DFT results

Task: estimate the PET-MAD-S 1.6+D3(BJ) (machine-learned potential) result for trigonal Zn3Cd2MgS6 (space group P3m1) (P3m1 order with 7% unlike pairs).
Answer: V/N 21.6 A^3/atom

Task: estimate the r2SCAN meta-GGA result for ZrAl3-type InPd3 (space group I4/mmm) (+1.5% uniaxial strain along [001]).
Answer: average strain perpendicular to the loading direction -0.638 %

Task: estimate the HSE06 hybrid DFT result for tetragonal BiBa4Te2I (space group I4/mmm) (remark: doubtful).
Answer: electron effective mass 0.34 m₀

Task: estimate the DFT (PBEsol) result for orthorhombic CoMoGe (space group Pnma) (at 2 GPa).
Answer: density of states N(E) averaged over approximately E_F ± 0.4 eV 0.924 states/eV per atom

Task: estimate the HSE06 hybrid DFT result for monoclinic Al6In2N4Sb3As (space group Cm).
Answer: density of states N(E) averaged over approximately E_F ± 0.4 eV 0.077 states/eV per atom

Task: estimate the TPSSh result for tetragonal AlCd2AgTe4 (space group I-42m).
Answer: theoretical band gap E_g 1.64 eV

Task: estimate the HSE06 hybrid DFT result for Cu2HgSiS4 (space group I-42m) (at 8 GPa).
Answer: electron effective mass 0.24 m₀

Q: What does DFT (PBEsol) give for orthorhombic AlIn5As4Sb2 (space group Pmm2)?
A: The E_f is -0.16 eV/atom.

Q: What does DFT (PBEsol) give for monoclinic AlBi2S4Cl (space group C2/m)?
A: The V/N is 22.2 A^3/atom.

Task: estimate the r2SCAN-L result for tetragonal PdCo2Fe (space group P4/mmm) (on the lattice of FeCo2Ni).
Answer: magnetization M 1.57 μB/atom

Task: estimate the r2SCAN meta-GGA result for RhGe (space group F-43m).
Answer: theoretical band gap E_g 0.00 eV
Measurements on RhGe (P213) find a band gap of 0 eV (metallic, no gap).

Q: What does r2SCAN meta-GGA give for trigonal Sn6GeSi5 (space group P3m1) (-1.5% biaxial strain in the (11-20) plane)?
A: The lattice constant a is 4.201 Å, the lattice parameter c is 20.81 Å, the density ρ is 4.772 g/cm3, the average nearest-neighbor distance is 2.520 Å, the smallest first-neighbour distance of silicon is 2.356 Å and the distance from Si to its farthest first-shell neighbor is 2.591 Å.